Compound, Symmetry, Functional, Enthalpy of formation [eV/atom], measured
LuIn8P9S36, I-4, r²SCAN+rVV10, -0.5, -
InPd3, P4/mmm, DFT-LDA, -0.5, "InPd3 (I4/mmm): formation enthalpy = -212.6 kJ/mol (powder, 320 K, liquid-tin solution calorimetry)"
1H-AlCaSi, P-6m2, r²SCAN+rVV10, -0.5, -
InMgBr3, R-3, r²SCAN+rVV10, -1.3, -